Computed values

| crystal | space group | system | functional | remark | computed VBM–CBM gap [eV] | measured |
|---|---|---|---|---|---|---|
| ZrTaSnTe6 | P1 | - | HISS | - | 0.0 | - |
| Mo6Cr7 intermetallic | No. 166 | (10-11) face, 8.2 Å film | HSE06 | - | 0.0 | - |
| (100) ordered PbS0.5Se0.5 surface | No. 129 | 13.0 Å film | HSE03 | - | 1.4 | bulk PbS0.5Se0.5 (alloy, Fm-3m): band gap 0.33 eV (300 K) |
| (100) BaLi2SiTe4 surface | No. 121 | 15.0 Å film | PBEsol | - | 1.0 | - |
| InB3N3P | No. 38 | - | vdW-DF-cx | - | 0.0 | - |
| Sr-åkermanite (strontium magnesium disilicate) | No. 113 | - | r2SCAN | - | 5.2 | optical gap 7.0 eV (roughly, between 10 K and room temperature, from the excitation spectra of Eu²⁺) |
| WZ aluminum arsenide | - | - | LDA | - | 1.6 | AlAs (F-43m): band gap 2.2 eV (0 K) |
| (100) ScLa2Te2S2 surface | No. 139 | 11.9 Å film | LDA | - | 0.0 | - |
| tantalum niobium oxide TaNb2O6 | No. 136 | (001) face, 13.1 Å film | HSE06 | - | 0.0 | - |
| Mg2MnNi3 intermetallic | No. 194 | - | HSE06 | - | 0.0 | - |
| Hg2Cu4Si2S4Te3Se | No. 1 | - | HSE06 | - | 1.1 | - |
| La3ZnIn2 | P-3m1 | (10-10) surface, 4.7 Å film | HSE06 | - | 0.0 | - |
| titanium aluminum oxide Ti6Al2O | No. 164 | (0001) face, 9.3 Å film | r2SCAN | - | 0.0 | - |
| Ca2MnBiO6 | C2/m | (010) surface, 8.3 Å film | HSE06 | not the ground state | 0.0 | - |
| strontium silver sulfide SrAg2S2 | No. 164 | (0001) face, 13.8 Å film | HSE06 | - | 1.8 | - |
| (100) InBa2O3F surface | No. 129 | 8.3 Å film | optPBE-vdW | - | 1.6 | bulk InBa2O3F (P4/nmm): band gap 4.28 eV (powder, diffuse reflectance) |
| cesium platinum fluoride CsPtF6 | - | (11-20)-oriented film, about 8 Å thick (on the ordered crystal's own axes) | HISS+SOC | - | 0.0 | - |
| Ir2Sn3 | C2/c | (100) surface, 9.9 Å film | HSE12 | - | 0.0 | - |
| TiV2Mo | - | (110) film, about 9 Å thick | HSE06 | - | 0.0 | - |
| (100) Ag2SiS3 surface | No. 36 | 5.7 Å film | LDA | - | 1.9 | - |
| Mg2Zn2Al intermetallic | - | (100)-oriented film, about 13 Å thick (on the ordered crystal's own axes), with Ca for the outermost Mg | HISS | - | 0.0 | - |
| (11-20) InZr4C2S surface | No. 187 | 6.7 Å film | HSE06 | - | 0.0 | - |
| (110) CaSbO4 surface | No. 2 | 11.4 Å film | HSEsol | - | 4.2 | - |
| Y4ScAu5 intermetallic | No. 123 | (110) face, 4.9 Å film | HSE06 | - | 0.0 | - |